{"formula": "SiGa", "sg": "I-4m2", "xc": "DFT (PBE)", "density of states within about 0.2 eV of the Fermi level [states/eV per atom]": 0.438, "mean Fermi velocity [10⁵ m/s]": 11.44}
{"formula": "rock salt zirconium(III) nitride", "xc": "DFT (PBE)", "density of states within about 0.2 eV of the Fermi level [states/eV per atom]": 0.337, "mean Fermi velocity [10⁵ m/s]": 10.10, "shear modulus (Hill average) [GPa]": 147.3, "Young's modulus (Hill average) [GPa]": 369.4, "elastic constant C12 [GPa]": 111.1, "elastic constant C44 [GPa]": 116.2, "experiment": "shear modulus 157 GPa (cubic rocksalt), Young's modulus 500 GPa (cubic), C12 88 GPa (295 K, neutron scattering), C44 138 GPa (rock salt)"}
{"formula": "elemental silicon (Si)", "sg": "I4/mmm", "xc": "rSCAN", "density of states within about 0.2 eV of the Fermi level [states/eV per atom]": 0.371, "mean Fermi velocity [10⁵ m/s]": 18.50, "energy relative to the β-tin structure [meV/atom]": 249.2}
{"formula": "K2AuGaH6", "sg": "Fm-3m", "case": "at 3 GPa", "xc": "DFT (PBEsol)", "density of states within about 0.2 eV of the Fermi level [states/eV per atom]": 0.120}
{"formula": "copper indium oxide (CuInO2)", "sg": "P4mm", "xc": "DFT (PBE)", "density of states within about 0.2 eV of the Fermi level [states/eV per atom]": 0.383}
{"formula": "manganese monoarsenide (MnAs)", "sg": "P63/mmc", "xc": "rSCAN", "density of states within about 0.2 eV of the Fermi level [states/eV per atom]": 0.472, "mean Fermi velocity [10⁵ m/s]": 4.791, "spin polarisation near the Fermi level [%]": 0.46, "largest spin moment on one atom [μB]": 3.255, "experiment": "ordered moment 3.4 μB (NiAs type, for Mn)"}
{"formula": "Mg3Cu3P4", "sg": "P-43m", "case": "constrained to the Mg3Cu3As4 lattice", "xc": "PBEsol+D3", "density of states within about 0.2 eV of the Fermi level [states/eV per atom]": 0.584}
{"formula": "SmLa", "sg": "Pm-3m", "xc": "DFT (PBEsol)", "density of states within about 0.2 eV of the Fermi level [states/eV per atom]": 5.275, "mean Fermi velocity [10⁵ m/s]": 1.021, "spin polarisation near the Fermi level [%]": 82.08, "largest spin moment on one atom [μB]": 5.631, "energy relative to the P4/mmm structure [meV/atom]": 61.26}